Calculated properties

Within r2SCAN meta-GGA, orthorhombic intermetallic Nb₂PtAl₃ (Cmmm) (+1% biaxial strain parallel to (001)) is found to have a D(E) averaged from about 0.2 eV below to about 0.2 eV above EF of 0.372 states/eV per atom, an E(ε) − E(0) of 2.478 meV atom⁻¹ and a mean biaxial stress (tension positive) of 2.193 GPa. rhombohedral ZnAl₂SiO₆ (R3) was studied in QSGW, where its calculated minimum direct band gap equals 8.795 eV. Within HSE06 hybrid DFT, orthorhombic HfSi₂GeO₈ (Cmm2) (under 1.5 GPa) is found to have a calculated minimum direct band gap of 4.690 eV. orthorhombic HgBe₃S₂Se₂ (Pmm2) was studied in GGA-PBEsol, where its wavenumber of the lowest-lying optical phonon at the Brillouin zone centre (negative if imaginary) equals 32.58 1/cm, its mean electronic dielectric constant ε∞ equals 7.028 and its direction-averaged n(0) equals 2.651. trigonal Cd₅HgSe₄Te₂ (P3m1) was studied in DFT-LDA (remark: doubtful: it includes the strain energy of another functional's geometry), where its enthalpy of formation equals -0.39 eV per atom. Cu3In2Ge (P6/mmm) (on the lattice of Ni3In2Ge) was studied in GGA-PBEsol, where its D(E) averaged from about 0.2 eV below to about 0.2 eV above EF equals 0.366 states/eV per atom. Within GGA-PBEsol, rhombohedral AlBAs₂ (R3m) is found to have a cell volume per atom of 18.0 Å³/atom. Within r2SCAN meta-GGA, TiIrMgAl (F-43m) is found to have a ρ of 8.061 g/cc, a mean distance to the closest neighbouring atom of 2.691 Å, a unit cell dimension a of 6.215 Å and an avg. NN distance at the Mg site (8 neighbors) of 2.691 Å. Within HSE06 hybrid DFT, trigonal HgZnSeTe (P3m1) is found to have a calculated minimum direct band gap of 0.241 eV. NaRhTe2 (P-3m1) was studied in PET-OMat-S (machine-learned potential), where its VRH shear modulus G equals 23.82 GPa, its Young's modulus (Voigt–Reuss–Hill average) equals 61.08 GPa, its elastic stiffness coefficient c11 equals 99.49 GPa, its elastic stiffness coefficient c12 equals 34.18 GPa, its elastic stiffness coefficient c13 equals 30.54 GPa and its elastic stiffness coefficient c33 equals 52.67 GPa. rhombohedral Lu₂BiSbO₆ (R3) (-1% biaxial strain parallel to (0001)) was studied in GGA-PBEsol, where its calculated band gap Eg equals 2.77 eV. orthorhombic BaClBr (Pnma) was studied in MS0, where its calculated minimum direct band gap equals 5.725 eV. Li2ZnThTe4 (P2/m) was studied in CAM-B3LYP, where its cell volume per atom equals 29.2 Å³/atom. Within PET-OMat-S (machine-learned potential), cubic BaF2 (Fm-3m) (-0.8% biaxial strain in the (110) plane) is found to have an E(ε) − E(0) of 0.745 meV atom⁻¹ and a mean biaxial stress (tension positive) of -0.746 GPa. orthorhombic CsCaI₃ (caesium calcium iodide) (Cmcm) (at the lattice parameters of CsPbI₃) was studied in HSE06 hybrid DFT, where its calculated band gap Eg equals 4.61 eV. Within optB86b-vdW, tetragonal intermetallic Mg₂AlSn (I4/mmm) is found to have a basal-plane ρλ of 7.209 10⁻¹⁶ Ω m² and a (ρλ)_c of 9.853 10⁻¹⁶ Ω m². tetragonal intermetallic Ca₈ZnAg₃ (P422) was studied in PET-OMat-S (machine-learned potential), where its enthalpy of formation equals -0.23 eV per atom. Within r2SCAN+D3(BJ), monoclinic CdIn₂S₂Se₂ (C2) is found to have a me* of 0.18 mₑ. Within r2SCAN meta-GGA, YMo2Si2C (P4/mmm) is found to have a D(E) averaged from about 0.2 eV below to about 0.2 eV above EF of 0.470 states/eV per atom, a directionally averaged bare plasma frequency of 4.031 eV, a ħω_p,ab of 4.074 eV, a ħω_p,c of 3.943 eV, a (ρλ)_avg over directions of 14.46 10⁻¹⁶ Ω m² and a basal-plane ρλ of 14.22 10⁻¹⁶ Ω m². Within HSE06 hybrid DFT, Rb3KS2 (P-4m2) is found to have a cell volume per atom of 38.1 Å³/atom. tetragonal CsBe₄P₃ (cesium beryllium phosphide) (P4/mmm) (under 4 GPa) was studied in GGA-PBEsol, where its calculated minimum direct band gap equals 0.630 eV. In experiments on unstrained CdTe (F-43m), the highest zone-centre phonon is 141 cm⁻¹ (Raman scattering). Within GGA-PBEsol, wurtzite cadmium(II) telluride (+2% biaxial strain parallel to (112̄0)) (remark: without LO-TO splitting) is found to have a highest phonon wavenumber at q = 0 (without LO–TO splitting) of 138 1/cm. Within HSE12, cubic intermetallic CaLaAgCu (F4̄3m) is found to have a calculated band gap Eg of 0.00 eV. orthorhombic GaAlO₃ (gallium aluminum oxide) (Pmn2₁) was studied in HSE06 hybrid DFT, where its cell volume per atom equals 14.3 Å³/atom. LiHfNO (Pmmn) was studied in SevenNet-l3i5+D3(BJ) (machine-learned potential) (remark: doubtful: the cell is unstable against strain in DFT), where its VRH shear modulus G equals 66.16 GPa, its Young's modulus (Voigt–Reuss–Hill average) equals 170.0 GPa, its Poisson's ratio (Voigt–Reuss–Hill average) equals 0.285, its longitudinal wave velocity of the polycrystalline aggregate equals 5.079 km/s, its polycrystalline shear wave velocity equals 2.786 km/s and its Debye characteristic temperature from elastic data equals 422.4 K. Measurements on AlN (F-43m) find an electronic permittivity of 4.2 (zinc blende). Measurements on AlN (P63mc) find a refractive index of 2.15 (at 413.3 nm). cubic AlN (aluminium nitride) (F4̄3m) was studied in GGA-PBEsol, where its mean electronic dielectric constant ε∞ equals 4.652, its direction-averaged n(0) equals 2.157 and its extraordinary minus ordinary refractive index equals 0.000. tetragonal Hg₂SiS₄ (I4̄2m) was studied in DFT-LDA, where its me* equals 0.18 mₑ. orthorhombic RbLi₂H₃ (rubidium lithium hydride) (Immm) was studied in GGA-PBEsol, where its wavenumber of the lowest-lying optical phonon at the Brillouin zone centre (negative if imaginary) equals 178.4 1/cm. KLi5Bi2 (P3m1) was studied in SG4, where its enthalpy of formation equals -0.45 eV per atom. cubic HfSi (hafnium monosilicide) (Fm3̄m) was studied in rMS-RPBEl, where its D(E) averaged from about 0.2 eV below to about 0.2 eV above EF equals 0.274 states/eV per atom and its mean Fermi velocity ⟨vF⟩ equals 4.585 10⁵ m/s. Experiment gives MgSe (Fm-3m) a formation enthalpy of -272 kJ/mol (NaCl type (B1), 298 K). NaCl-type magnesium selenide was studied in PET-OMAD-S+D3(BJ) (machine-learned potential), where its enthalpy of formation equals -1.30 eV per atom. W2MoSi (Ama2) was studied in optB88-vdW, where its enthalpy of formation equals -0.07 eV per atom.